First-principles data

Compound & Space group & Case & Theory & Remark & Result & experimental value \\
\hline
HgCaGe & Pnma, #62 & - & vdW-DF-C09 & doubtful: it includes the strain energy of another functional's geometry & relative energy vs. the P63/mmc polymorph -29.30 meV/atom & - \\
PtFeHf2Sb2 & I-42d, #122 & under biaxial strain of +1.2% in the (001) plane & DFT (r2SCAN) & - & E_strain 4.967 meV/atom; average in-plane stress (σ_xx + σ_yy)/2 (tensile > 0) 3.283 GPa & - \\
Ni3HfSi4 & Pm, #6 & - & WC & - & density of states N(E) averaged over approximately E_F ± 0.2 eV 0.392 states/eV per atom & - \\
ZrSi5N8 & F-43m & on the lattice of GeSi5N8 & HSEsol & - & computed band gap 4.62 eV & - \\
SeOI2 & Pmmn, #59 & - & rev-vdW-DF2 & - & volumetric mass density 4.855 g/cm3; average nearest-neighbor distance ⟨d_NN⟩ 2.293 Å; lattice parameter a 4.067 Å; lattice constant b 13.42 Å; c lattice constant 4.373 Å; first-shell ⟨d⟩ at the Se site 1.645 Å & - \\
VGeO4 & Cmmm, #65 & - & hybrid DFT (HSE06) & - & largest local magnetic moment (spin contribution) 0.844 Bohr magnetons & - \\
SrMn2F6 & P-31m & - & PET-OMat-S (machine-learned potential) & without LO-TO splitting & highest-frequency Γ mode without LO–TO splitting 401 cm-1 & - \\
Sc2Sr3O6 & I4/mmm, #139 & +2.25% shear deformation between [100] and [001] & optB88-vdW & - & direction-averaged hole mass m_h (harmonic mean) 1.290 m₀; E_strain 1.162 meV/atom; stress in shear 1.100 GPa & - \\
Cd2Ni2NbTi & P-3m1, #164 & - & v2-sregTM & - & density of states N(E) averaged over approximately E_F ± 0.2 eV 0.547 states/eV per atom & - \\
B2 PdMn & - & under biaxial strain of -1.2% in the (001) plane & DFT (PBEsol) & not the ground state & net magnetic moment μ 2.20 μB/atom & - \\
LiCd2GaTe4 & I-4 & - & DFT (r2SCAN) & - & lowest q = 0 optical phonon frequency ν_opt (minus sign if imaginary) 41.38 cm-1 & - \\
AgTi & I4_1/amd, #141 & - & hybrid DFT (HSE06) & doubtful & E_f 0.07 eV/atom & AgTi (P4/nmm): formation enthalpy -3.199 kJ/mol (powder, direct synthesis calorimetry) \\
CaSnO2 & Pmmn & - & rev-vdW-DF2 & without LO-TO splitting & highest-frequency Γ mode without LO–TO splitting 667 cm-1 & - \\
Y2STeH2 & P-3m1, #164 & - & WC & - & direction-averaged hole mass m_h (harmonic mean) 0.362 m₀ & - \\
Al5NiAgBa & C2/m, #12 & +0.75% [010] uniaxial strain & optPBE-vdW & - & computed band gap 0.00 eV & - \\
VCu3S3Te & R3m, #160 & - & DFT (r2SCAN) & - & lowest q = 0 optical phonon frequency ν_opt (minus sign if imaginary) 80.56 cm-1 & - \\